With r2SCAN meta-GGA, we obtain for Ga₂CO (I4̄2d) (on the lattice of Al2CO) a computed band gap of 2.32 eV.

With DFT-LDA, we obtain for ordered In₀.₅Ga₀.₅P₀.₅As₀.₅ (P222₁) a volume of 23.4 Å³ per atom.

Calculations on Ru₂TiCN₂ (P3̄m1) with PET-OMAD-S (machine-learned potential) yield a volume of 9.6 Å³ per atom.

Calculations on ordered HfSi₀.₅Ge₀.₅ (Pmn2₁) with OFR2 yield a density of states within about 0.4 eV of the Fermi level of 0.261 states/eV per atom and an energy of mixing from HfSi and HfGe in the Pnma structure of 11.24 meV/atom.

Calculations on KH₂N (Cm) with r2SCAN meta-GGA yield a volume of 13.7 Å³ per atom. Measurements on KH2N (P21/m) find a volume of 13.86 Å³/atom (diffraction).

Calculations on TiPtS2Se2 (P-3m1) with rVV10 (remark: without LO-TO splitting) yield a top optical phonon of 318 cm⁻¹.

With MACE-MPA-0 (machine-learned potential), we obtain for the vanadium aluminum fluoride VAl₂F₄ (I4/mmm) (on the lattice of VTl2F4) (remark: without LO-TO splitting) a top optical phonon of 778 cm⁻¹.

With PET-OMAD-S (machine-learned potential), we obtain for TiRuNiAl (F-43m) a volume of 13.0 Å³ per atom.

With GFN1-xTB (tight binding), we obtain for the silver copper iodide AgCu₂I₄ (P4̄2m) (+1.2% biaxial strain in the (001) plane) a volume of 33.4 Å³ per atom.

Calculations on Ca₃As₂P (P6̄2m) (-0.75% uniaxial strain along [0001]) with GGA-PBEsol yield a density of states within about 0.4 eV of the Fermi level of 0.116 states/eV per atom, an energy relative to the unstrained cell of 0.390 meV/atom and a uniaxial stress, positive in tension of -0.683 GPa.

With r²SCAN+rVV10, we obtain for FePt2Zn (P4/mmm) (remark: doubtful: it includes the strain energy of another functional's geometry) an energy of formation of -0.48 eV per atom.

Calculations on Cu2ZnSiS2Te2 (C2) (+1.5% biaxial strain in the (001) plane) with GGA-PBEsol yield a volume of 21.7 Å³ per atom.

With r²SCAN+D3(BJ), we obtain for ThSe₂Cl₂ (C2/m) a volume of 29.6 Å³ per atom.

With r2SCAN meta-GGA, we obtain for the sodium scandium osmium hydride NaScOsH₆ (F4̄3m) a volume of 8.6 Å³ per atom.

Calculations on CaYIr4 (F-43m) (+3% biaxial strain in the (001) plane) with GGA-PBEsol yield a density of 13.82 g/cm³, a mean distance to the nearest neighbour of 2.777 Å, a shortest distance from Ca to its first shell of neighbours of 3.041 Å, a longest distance from Ca to its first shell of neighbours of 3.275 Å and a strain normal to the (001) plane of -3.128 %.

Calculations on RuAl5 (P4/mmm) with MACE-MPA-0 (machine-learned potential) yield a volume of 15.7 Å³ per atom.

Calculations on the mercury selenide HgSe (P3₂21) (-1.5% uniaxial strain along [1-100]) with SevenNet-l3i5 (machine-learned potential) yield a volume of 28.9 Å³ per atom. As measured, unstrained HgSe (F-43m) has a volume of 28.07 Å³/atom (diffraction).

Calculations on rock-salt CaO (Fm-3m) with DFT-LDA yield a volume of 13.1 Å³ per atom. Experimentally, CaO (Fm-3m) has a volume of 13.97 Å³/atom (293 K, diffraction).

Calculations on the ruthenium silicide Ru₂Si (P6̄2m) with GGA-PBEsol yield a lowest optical phonon at the zone centre (negative if imaginary) of 89.15 cm⁻¹.

With HISS, we obtain for CsK2TlCl4 (P2/m) (+1.6% biaxial strain in the (001) plane) a computed band gap of 5.49 eV.

Calculations on In₂S₂Se (Imm2) with PET-OMAD-S+D3(BJ) (machine-learned potential) yield a volume of 25.0 Å³ per atom.

Calculations on In2GaSbAs2 (Imm2) with r²SCAN0 yield a computed smallest direct gap of 1.197 eV.

With HSE06 hybrid DFT, we obtain for Ba2CaZn3O3S3 (R3) (-1.5% biaxial strain in the (0001) plane) a computed band gap of 3.79 eV.

With N12, we obtain for ScNi₄In intermetallic (F4̄3m) an energy of formation of -0.44 eV per atom.

Calculations on Bi3SbSe2Te4 (R3m) (-0.75% uniaxial strain along [1-100]) with HSE06+D3(BJ) yield a volume of 29.9 Å³ per atom.

With HSE12, we obtain for the calcium copper platinum silicide CaCuPtSi₂ (I4̄m2) a density of states within about 0.2 eV of the Fermi level of 0.325 states/eV per atom.

With GGA-PBEsol, we obtain for CaZrP2 (R-3m) a lowest optical phonon at the zone centre (negative if imaginary) of 157.0 cm⁻¹, a resistivity from phonons at 300 K (in the basal plane) of 25.10 μΩ cm, a resistivity from phonons at 300 K (along c) of 33.04 μΩ cm, an electron-phonon coupling constant λ of 0.176 and an electrons' mean free path at 300 K of 15.42 nm.

Calculations on ordered Ga₀.₅Al₀.₅As (P3m1) with GFN1-xTB (tight binding) yield a volume of 22.8 Å³ per atom.

With GAM, we obtain for Rb4SSe (P4/mmm) (+0.5% biaxial strain in the (001) plane) a volume of 43.1 Å³ per atom.

With HISS, we obtain for NiAs-type BiRh a lowest optical phonon at the zone centre (negative if imaginary) of 109.6 cm⁻¹.

With DFT-LDA, we obtain for Ga₅As₃Se₃ (Pmm2) (on the lattice of Ga5P3Se3) a computed smallest direct gap of 0.524 eV. Measurements on unstrained Ga2.5As1.5Se1.5 (alloy, sphalerite, F-43m) find a band gap of 1.6 eV (conductivity and Hall vs temperature).

Calculations on Pb3SnSe4 (P4/mmm) with WC+SOC yield a computed band gap of 0.00 eV.